With HSE06, we obtain for Nb3AgY11IO28 (P2, monoclinic) a computed electronic band gap of 2.97 eV.
With r²SCAN, we obtain for Ti8PdAs4Te8 (R-3m, rhombohedral) an incompressibility of 61 GPa.
Calculations on the (001) surface plane of AlInCu2O4 (P2/c, monoclinic) with r²SCAN yield a surface energy per unit area of 0.83 J m-2.
With HSE06, we obtain for ULa2O6 (Cc, monoclinic) a computed electronic band gap of 3.58 eV.
Calculations on GeMoO4 (P21/c, monoclinic) with r2SCAN+U yield a computed minimum direct band gap of 1.23 eV and a computed band gap in the presence of spin-orbit coupling of 1.15 eV.
With LDA, we obtain for BaAg2 (P6/mmm) an average volume per atom of 27.0 Å3/atom. As measured, BaAg2 (Imma) has a volume of 28.16 Å³/atom (diffraction).
Calculations on AlCu17P9 (Pmm2, orthorhombic) with r²SCAN yield a computed electronic band gap of 0.00 eV.
With r²SCAN, we obtain for tetragonal Ta5Si3 an incompressibility of 225 GPa.
Calculations on the (10-12) surface plane of Ni7Lu3B2 (P63/mmc, hexagonal) (NSP calculation) with r²SCAN yield an E_vac − EF of 3.79 eV.
Calculations on HfRaN2 (P4/nmm, tetragonal) with HSE06 yield a computed electronic band gap of 1.96 eV.
With r²SCAN, we obtain for BeZnTe2 (Pna21, orthorhombic) an E_f of -0.51 eV atom⁻¹.
With r²SCAN, we obtain for the (0001) surface plane of Tl2Si4O9 (P63/m, hexagonal) a surface energy per unit area of 0.98 J m-2.
With r2SCAN+rVV10, we obtain for Sr3Ge2Si2Te (I-42m, tetragonal) a computed minimum direct band gap of 0.88 eV.
With r²SCAN, we obtain for the (210) surface plane of TcAcGe3 (Pm-3n, cubic) a surface energy per unit area of 1.06 J m-2.
Calculations on Sc2SrS4 (Cmcm, orthorhombic) with r²SCAN yield a density of 3.34 g/cm^3 and an energy of cohesion of 5.38 eV atom⁻¹.
With r²SCAN, we obtain for Sm5Pt2In (I4/mcm) (remark: 4f moments left out) a magnetic moment of 0.07 Bohr magnetons per atom.
Calculations on Sr6Pb12(OH)4S15Br2 (C2/m) with r²SCAN yield a clamped-ion permittivity ε∞ computed with the r2SCAN functional of 7.56.
With HSE06, we obtain for Mg10GeTe12 (P3) a computed electronic band gap of 1.62 eV.
Calculations on AcI3 (P63/m, hexagonal) with r2SCAN+rVV10 yield an E_f of -1.84 eV atom⁻¹.
With r2SCAN+rVV10, we obtain for PbI2 (I41/amd, tetragonal) an incompressibility of 16 GPa. Experimentally, PbI2 (CdI2 type, P-3m1) has a bulk modulus of 15.44 GPa (298 K, adiabatic, Hill average from single-crystal constants, Brillouin scattering).
Calculations on the neutral selenium vacancy (V_Se) in AlSc2SiSe4 (P-3m1, trigonal) with HSE06 yield a vacancy-induced change in total magnetic moment of 0.00 μB.
Calculations on the (100) surface of RaPo (Fm-3m) with r2SCAN+rVV10 yield an electron affinity at the semilocal level of 2.42 eV and an IE (semilocal DFT) of 4.41 eV.
Calculations on the (010) surface plane of Al5Ga2RbO2N6 (Cmc21, orthorhombic) with r2SCAN+rVV10 yield an IE (semilocal DFT) of 0.84 eV and an electron affinity at the semilocal level of -2.42 eV.
With HSE06, as a correction to r2SCAN, we obtain for the (11-20) surface plane of ZrMgGd2O6 (R3, rhombohedral) (remark: about 0.4 eV less on a face of like energy) a HSE06 electron affinity of 1.13 eV and a HSE06 ionization potential of 7.24 eV.
With r2SCAN+rVV10, we obtain for zircon-type VHoO4 a CB to CB+1 separation ΔE at the CBM k-point of 0.71 eV, a smallest separation ΔE_min to the next band for near-edge hole states of 0.06 eV, a mh* along the lightest direction of 3.43 m_e, a highest hole effective mass in any crystal direction of 6.66 m_e, a magnitude of the exchange splitting of the valence band edge of 0.00 eV and a separation ΔE between the top valence band and the next lower band at the hole band edge of 0.37 eV.
Calculations on the (0001) surface plane of Dy3CdO2B2H8Br4F (P3, trigonal) (against: GaAs) with band alignment (HSE06, as a correction to r2SCAN+rVV10) (remark: about 0.3 eV more on a face of like energy; 4f levels left out) yield an E_CBM − E_CBM(GaAs) for the most stable facet in HSE06 of 0.19 eV and a HSE06 min(CBO, VBO) vs. GaAs of 0.19 eV.
With r²SCAN, we obtain for Rh3CsO6 (Cmcm, orthorhombic) a rigidity modulus of 22 GPa and a Young modulus of 60 GPa.
With r²SCAN, we obtain for Hf6N2Te (C2221, orthorhombic) a density of 12.85 g/cm^3, an E_compound − E_competing phases of 75 meV per atom, an energy of cohesion of 6.59 eV atom⁻¹ and a D(EF) of 0.40 per eV per atom.
With HSE06, we obtain for AlOsFeV (F-43m, cubic) a computed minimum direct band gap of 1.24 eV and a computed band gap in the presence of spin-orbit coupling of 0.70 eV.
With r²SCAN, we obtain for Co3Sc2Ge (P63/mmc, hexagonal) a largest site-resolved magnetic moment of 1.64 μB, a spontaneous magnetization of 0.48 T, a spin polarization ratio at the Fermi energy (absolute value) of 2 % and an energetic preference for ferromagnetism over the lowest-lying alternative ordering of 5.4 meV per magnetic atom.
Calculations on Bi3K4SbO12 (R-3, rhombohedral) with HSE06 yield a computed electronic band gap of 2.81 eV.
With r²SCAN, we obtain for the (011) surface plane of In14PdGe6S28 (P1, triclinic) a surface energy per unit area of 0.25 J m-2.